According to DFT (PBEsol), a (110) slab of V$_4$MoMn$_5$ (P4/mmm, No. 123) (film thickness 8.1 Å) has an E$_{surf}$ of 3.33 J/m2. At the DFT (PBEsol) level, Sr2Ta2O7 (C2/m) shows a mean atomic volume of 17.6 Å^3/atom. When Sr2Ta2O7 (Cmc21) is measured, the volume is 13.84 Å³/atom (diffraction). At the MS-B86bl level, Hg substituting for Ag in Fr3Ag3Sb2 (R-3m) (1 in 12) (remark: doubtful: it includes the strain energy of another functional's geometry) shows a substitutional energy of 0.50 eV. At the hybrid DFT (HSE06) level, Ag substituting for Cu in Pt5Cu2Ga (Pbam) (1 in 8) shows a N(E) within ~0.4 eV of E$_F$ of 0.405 states/eV per atom.